Calculated properties

According to rVV10, a sheet of ZrICl (space group C2/m) (1 layer) has a formation energy of -1.4 eV/atom. According to DFT (PBEsol), W5Ti2C3N4 (space group P3m1) has a formation energy of -0.6 eV/atom. At the HSE06 hybrid DFT level, BiCd2Sr4Sb3 (space group Cm) shows a formation energy of -0.9 eV/atom. According to HSE06 hybrid DFT, MgRuO4 (space group I41/a) (remark: doubtful: it includes the strain energy of another functional's geometry) has a formation energy of -1.3 eV/atom. According to AM05, CuAg4Li (space group Amm2) (remark: doubtful: it includes the strain energy of another functional's geometry) has a formation energy of 0.0 eV/atom. According to TPSS, Al3RhHf2 (space group R-3m) (remark: doubtful: it includes the strain energy of another functional's geometry) has a formation energy of -0.7 eV/atom. At the PET-OMat-S (machine-learned potential) level, AlCuNiIr (space group F-43m) shows a formation energy of -0.4 eV/atom. At the r2SCAN meta-GGA level, Sc2LiAgSe4 (space group Ima2) shows a formation energy of -1.5 eV/atom. At the r2SCAN meta-GGA level, Ag2CaGeSi (space group I4mm) shows a formation energy of -0.3 eV/atom. At the DFT (PBEsol) level, RuMoV (space group P4/nmm) shows a formation energy of -0.1 eV/atom. According to PET-MAD-S 1.6 (machine-learned potential), CuBiSrS2Se (space group Cmcm) has a formation energy of -1.0 eV/atom. At the TM level, spinel CdAl2O4 (space group Fd-3m) shows a formation energy of -2.5 eV/atom. In experiments on it, the formation enthalpy is -1917 kJ/mol (298 K, Kubaschewski's thermochemical tables).